Simulation summary

compound; symmetry; case; functional; result; observed
hexagonal La2O3; No. 164; uniaxial [1-100] strain of +1%; DD-RSH-CAM; calculated Eg (direct) 6.483 eV; La2O3 (C-form, Ia-3): optical gap 5.6 eV (film, onset of strong absorption, UV absorption edge)
Cs2SrH4; No. 139; -; OFR2; calculated Eg (direct) 2.984 eV; -
AlN; No. 225; -1.5% isotropic strain within the (111) plane; GLLB-SC; calculated Eg (direct) 8.468 eV; AlN (F-43m): smallest direct gap 5.93 eV (film, spectroscopic ellipsometry)
BaSrSn; No. 216; -; HSE12; "calculated Eg (direct) 0.867 eV; hole eff. mass (directional harmonic avg.) 0.549 m_e"; -
zinc-blende BeSe; F-43m; -; WC; calculated Eg (direct) 4.098 eV; smallest direct gap 5.5 eV (zincblende, direct gap at zone centre)
Cu2CaSiS3Se; No. 8; -; PBEsol; calculated Eg (direct) 1.687 eV; -
BeHg3S4; No. 121; -; HISS; "calculated Eg (direct) 1.862 eV; hole eff. mass (directional harmonic avg.) 0.328 m_e; isotropic shear modulus μ (Hill approximation) 27.44 GPa; Young's modulus (Voigt–Reuss–Hill average) 73.26 GPa; C11 97.94 GPa; C12 62.52 GPa"; -
Rb2LiBiCl6; No. 225; -; PBEsol; calculated Eg (direct) 3.950 eV; -
SnBi4S7; P-3m1; -1.2% uniaxial strain along [11-20]; HSE06; calculated Eg (direct) 1.137 eV; -
InAl3As4; No. 25; -; HSE06; calculated Eg (direct) 1.985 eV; -
Cd2HgSnS4; No. 25; with the lattice vectors of Cd2HgZnS4; r2SCAN0+SOC; calculated Eg (direct) 2.498 eV; -
MgMoSe4; No. 15; +3% isotropic strain within the (010) plane; HSE06; calculated Eg (direct) 0.759 eV; -